Simulation summary

crystal & space group & case & theory & remark & result & expt. \\
\hline
monoclinic SrP2 & P2_1/c, #14 & - & DFT-r2SCAN & - & volume per atom 24.5 Å^3/atom & - \\
RaTaO2N & P4/mmm & (210) surface & r²SCAN+rVV10 & - & E_surf 1.33 J/m² & - \\
rhombohedral HoFeI (0001) & R-3m, #166 & - & RPBE & - & DFT-RPBE adsorption energy E_ads of H -0.30 eV; CO adsorption energy using the revised PBE functional of Hammer, Hansen and Nørskov -0.01 eV; energy of adsorption of H minus that of CO using the Hammer–Hansen–Nørskov revised PBE (RPBE) functional -0.29 eV & - \\
tetragonal MgHgSi2As4 & I-4, #82 & Sc-on-Si substitution & r²SCAN, against HSE06's band edges & - & EC − ED 1.37 eV; defect acceptor level above the valence band edge 0.11 eV; depth ΔE of the deepest defect level from the closer of Ec and Ev 0.11 eV & - \\
orthorhombic Cs2AgVS4 & Fddd, #70 & - & r²SCAN+rVV10 & - & equilibrium crystal shape (ECS) flatness 1.03; area fraction of the dominant facet family in the Wulff shape 36 %; weighted surface energy of the Wulff shape 0.27 J/m²; formation energy at a particle size of 5 nm -1.091 eV atom⁻¹ & - \\
trigonal FeCo4Al & P3m1, #156 & - & r²SCAN+rVV10 & - & bulk modulus 192 GPa & - \\
TbFeAl & Amm2 & - & DFT-r2SCAN & - & ρ 7.18 g/cm³; energy above the convex hull of competing phases 31 meV per atom; density of states at the Fermi level 0.59 per eV per atom & - \\
trigonal K2Pb2Ge2O7 & P-3, #147 & neutral vacancy on the O sublattice, μ_O at the O-rich limit & DFT-r2SCAN & - & defect formation energy 3.46 eV & - \\
L12 PdCu3 & - & - & r²SCAN+rVV10 & - & volume per atom 12.2 Å^3/atom & volume 12.56 Å³/atom (diffraction) \\
orthorhombic Ho2Ru3Ga9 & Cmcm, #63 & - & DFT-r2SCAN & 4f moments left out & magnetization M 0.00 μ_B/atom & - \\
orthorhombic AuGa & Pnma, #62 & - & DFT-r2SCAN & - & volume per atom 17.7 Å^3/atom & volume 17.14 Å³/atom (diffraction) \\
beta-K2SO4-type barium orthosilicate & - & - & r²SCAN+rVV10 & - & CBM effective mass 0.72 m₀ & - \\
monoclinic Cu2HgIn2S5 & Cm, #8 & - & DFT-HSE06 & - & computed electronic band gap 0.78 eV & - \\
InAs2Te & P4/mmm & - & r²SCAN+rVV10 & - & magnetization M 0.00 μ_B/atom & - \\
monoclinic Sr3Zr4Sn(AsO4)8 & Cm, #8 & - & r²SCANh & - & volume per atom 15.3 Å^3/atom & - \\
orthorhombic ZrGa2 & Cmmm, #65 & - & DFT-r2SCAN & - & volume per atom 17.7 Å^3/atom & volume 17.69 Å³/atom (diffraction) \\
CuCd2AlTe4 & I-42m & - & DFT-r2SCAN & - & formation enthalpy -0.48 eV atom⁻¹ & - \\
CuTa2S4 & P3m1 & (0001) surface & r²SCAN+rVV10 & - & E_surf 0.20 J/m² & - \\
orthorhombic ZrFeIr (101) & Imma, #74 & - & DFT-r2SCAN & - & E_surf 2.48 J/m² & - \\
CuGeON & Pmc21 & - & r²SCANh & - & computed direct band gap 2.52 eV; computed band gap with SOC 2.05 eV; ρ 5.25 g/cm³; energy above the convex hull of competing phases 83 meV per atom & - \\
cubic Tl3LaO6 & Ia-3, #206 & - & the study of doping limits (r²SCAN, against HSE06's band edges) & - & p-type Fermi-level pinning energy above the valence-band maximum 1.69 eV; upper limit of the Fermi level under n-type doping, measured down from the CBM -1.30 eV & - \\
In2Bi & P63/mmc & (11-20) surface & DFT-r2SCAN & - & ΔE_ads of undissociated H2O at the r²SCAN level -0.19 eV & - \\
monoclinic Sm3RuGa3 & C2/m, #12 & - & r²SCAN+rVV10 & 4f moments left out; the magnetic order is undecided & largest local moment 0.14 Bohr magnetons; volume magnetization μ0M 0.05 T; abs((N_↑ − N_↓)/(N_↑ + N_↓)) at EF 18 % & - \\
monoclinic FeVO4 (iron vanadate) & Cc, #9 & - & DFT-r2SCAN & - & largest local moment 3.69 Bohr magnetons; volume magnetization μ0M 0.00 T; ferromagnetic stabilization energy relative to the lowest competing magnetic order -181 meV per magnetic atom & FeVO4 (P-1): ordered moment 4.51 μB (for Fe, the largest of three sites, along the ellipse's major axis, at 2 K, by neutron diffraction) \\